crystal, space group, case, functional, remark, result, measured
La4O12Ti3, R-3, -, hybrid DFT (HSE06), -, calculated smallest direct gap 4.57 eV, "band gap 3.95 eV (powder, diffuse reflectance onset)"
CuAsTe, C2/m, -, r²SCAN+rVV10, -, surface energy γ of the lowest-energy face in its most stable termination 0.19 J m-2; work function of the most stable termination of the lowest-energy surface 4.20 eV, -
Gd2LiS3, C2/c, -, r²SCAN+rVV10, -, volume per atom 21 A^3/atom, -
In9Ni2, P6/mmm, -, r²SCAN+rVV10, -, elongation of the equilibrium crystal habit 1; flatness of the crystal's equilibrium form 1.129; percentage area of the main crystallographic form in the equilibrium habit 27 %; area-weighted mean surface energy from the Wulff construction 0.76 J m-2; formation energy of a 5 nm nanoparticle 0.078 eV atom⁻¹; sphericity of the equilibrium crystal shape 0.97, -
CaZr2Ir2, I4/mmm, -, DFT (r2SCAN), -, magnetic moment 0.0 μB/atom, -
O12Tm6W, R-3, -, r²SCAN+rVV10, -, incompressibility 174 GPa, -
Ca2CeO4, Pbam, -, DFT (r2SCAN), -, shear modulus 55 GPa; Young's modulus E 143 GPa, -
Mo3NaS3(10-10) surface, P6_3/m, -, DFT (r2SCAN), -, work function Φ 3.7 eV, -
Ni13Pd2, P-1, point defect H_i, DFT (r2SCAN), -, binding energy for single-H insertion -0.06 eV; ΔV_rel(H_i) 2.0 Å^3; change in the cell's net magnetic moment due to a single hydrogen interstitial -0.56 μB; net magnetic moment reduction caused by one added H atom 0.56 μB, -
BiInS2(1 1 -1) surface, P2_1/m, -, DFT (r2SCAN), -, IP 5.1 eV, -
La3Pt4Zn4, Immm, -, DFT (r2SCAN), -, incompressibility 102 GPa, -
A15 GaMo3(1 0 0) surface, -, -, "BEEF-vdW, on RPBE's structures", -, adsorption energy ΔE_ads of CO calculated with the BEEF-vdW functional -1.84 eV, -
Y4PtTe, Pnma, -, hybrid DFT (HSE06), -, calculated band gap Eg 0.0 eV, -
alpha-BaP2Zn2, -, "gap: HSE06, wavelength: 589, thickness: 500", "r²SCAN with independent particles and HSE06's gap, where absorption reaches 1 per μm", 0.81 eV above the gap, photon energy at which the absorption coefficient reaches 1 μm⁻¹ 1.75 eV, -
Sn7GeO16, Immm, -, DFT (r2SCAN), no self-trapped carrier was found, self-trapping energy EST for electrons 0.00 eV; electron self-trapping energy at a metal or metalloid site 0.00 eV, -
Lu3Tl(10-10) surface, P6_3/mmc, -, DFT (r2SCAN), -, work function Φ 3.7 eV, -